Simulation summary

crystal  space group  system  functional  remark  result  measured
InAlPAs  R3m  +3% biaxial strain in the (0001) plane  PBEsol  -  energy relative to the unstrained cell 18.63 meV/atom; mean in-plane stress, positive in tension 4.032 GPa  -
B2Cu3Y  P6/mmm  -  r2SCAN  -  resistivity times mean free path, ρλ (along c) 7.193 10⁻¹⁶ Ω m²  -
Sr2SnO2SeS  Cm  -0.5% biaxial strain in the (100) plane  PBEsol  -  energy relative to the unstrained cell 0.372 meV/atom; mean in-plane stress, positive in tension -0.591 GPa  -
CdMg3Te4  Pmm2  -  r2SCAN  -  hole mass (harmonic mean over directions) 0.411 m_e  -
Mo3Ru  Immm  -  r2SCAN  without LO-TO splitting  highest zone-center phonon frequency 239 cm-1  -
P4Pb3  P-43m  -  PET-OMat-S (machine-learned potential)  -  volume 28.2 Å³/atom  -
InBi (indium bismuthide)  P4/nmm  +2.4% biaxial strain in the (001) plane  WC  doubtful  density of states within about 0.2 eV of the Fermi level 0.373 states/eV per atom  -
Mg2N3P  Cmc2_1  +1% uniaxial strain along [001]  r2SCAN+D3(BJ)  -  energy relative to the unstrained cell 0.508 meV/atom; uniaxial stress, positive in tension 1.527 GPa  -
GaPdRuZn  F-43m  -  MACE-MPA-0 (machine-learned potential)  -  volume 14.1 Å³/atom  -
GaN6Sc2Y3  P4/mmm  -  HSE12  without LO-TO splitting  highest zone-center phonon frequency 746 cm-1  -
ordered ZnS0.4Te0.6  I-4m2  -  r2SCAN  -  hole mass (harmonic mean over directions) 0.296 m_e  -
IrV4  C2/m  -  LDA  doubtful: it includes the strain energy of another functional's geometry  formation energy -0.32 eV/atom  -
SrGeF6 (strontium hexafluorogermanate)  Fm-3m  +1.2% biaxial strain in the (111) plane  PBEsol  -  theoretical band gap 6.25 eV  -
cotunnite HfO2  Pnma  +1.2% biaxial strain in the (001) plane  PBEsol  -  theoretical band gap 3.33 eV  unstrained HfO2 (phase not stated): band gap = 5.8 eV (approximate)
Ag2CdSSe3Si  Cm  -  SevenNet-0 (machine-learned potential)  -  lowest optical phonon at the zone centre (negative if imaginary) 31.30 cm⁻¹  -
Al2InSe2S2  Cm  -  r2SCAN  -  density of states within about 0.4 eV of the Fermi level 0.211 states/eV per atom; highest zone-centre vibration of the computed cell 339.5 cm⁻¹  -
CdPbTe2  R3m  -  HSE06  -  mean electron effective mass 0.49 m_e  -
IrNiPb4  P4/mmm  -  OFR2  -  density of states within about 0.2 eV of the Fermi level 0.452 states/eV per atom  -
As2Se3 (arsenic triselenide)  P-3m1  -  optB86b-vdW  without LO-TO splitting  highest zone-center phonon frequency 249 cm-1  -
GeSb2Te4 (GST124)  R3m  +1% uniaxial strain along [11-20]  r2SCAN+rVV10  without LO-TO splitting  highest zone-center phonon frequency 184 cm-1  GeSb2Te4 (alloy, R-3m): highest zone-centre phonon = 172.5 cm⁻¹ (film, Raman scattering at 633 nm)
AgAlGa2Gd  I-4m2  -  r2SCAN  -  density of states within about 0.2 eV of the Fermi level 0.219 states/eV per atom; spin polarisation near the Fermi level -4.73 %; shear modulus (Hill average) 55.51 GPa; Young's modulus (Hill average) 137.9 GPa; elastic constant C11 152.1 GPa; elastic constant C12 47.56 GPa  -
D019 Fe3Ga  -  +1.6% uniaxial strain along [0001]  PBEsol  -  density of states within about 0.2 eV of the Fermi level 0.746 states/eV per atom; spin polarisation near the Fermi level 4.31 %; largest spin moment on one atom 2.211 μB; energy relative to the unstrained cell 2.389 meV/atom; uniaxial stress, positive in tension 4.470 GPa  unstrained Fe3Ga (Fm-3m): ordered moment = 2.18 μB (for Fe, 298 K, site D)
AsB5N2P2  I-4m2  at 2.5 GPa  r2SCAN  -  change in volume -1.181 %  -
Al2Co3V  P4/mmm  +2.4% uniaxial strain along [001], other dimensions held  LDA  -  net magnetic moment 0.15 μB/atom  -
CuV2O6 (copper metavanadate)  P-1  +0.5% uniaxial strain along [001]  r2SCAN  -  largest spin moment on one atom 0.663 μB; energy relative to the unstrained cell 0.067 meV/atom; uniaxial stress, positive in tension 0.343 GPa  CuV2O6 (P-1): ordered moment = 0.72 μB (for Cu, assuming one of two possible magnetic structures, extrapolated to 0 K, by neutron diffraction, on a powder)
Mg5SSeTe3  R3m  -  MACE-MPA-0 (machine-learned potential)  -  bulk modulus 44 GPa  -
AgLa2NiSb2  P-6m2  -  HSE06  -  theoretical band gap 0.00 eV  -
CSi3  C2/m  -0.75% biaxial strain in the (001) plane  Tersoff (force field)  without LO-TO splitting  highest zone-center phonon frequency 1180 cm-1  -
Cl6Cu2Ti  R3  -  HSE06+D3(BJ)  -  theoretical smallest direct gap 2.170 eV  -
O6PbSn2Sr  R3  +1.6% uniaxial strain along [0001], other dimensions held  DD-r2SCANH+SOC  -  theoretical smallest direct gap 4.638 eV  -
As4MgWZn2  I-42m  -  vdW-DF2  -  density of states within about 0.2 eV of the Fermi level 0.174 states/eV per atom  -
Ti3Cu  Fm-3m  -  HSE06  -  lowest optical phonon at the zone centre (negative if imaginary) 136.5 cm⁻¹  -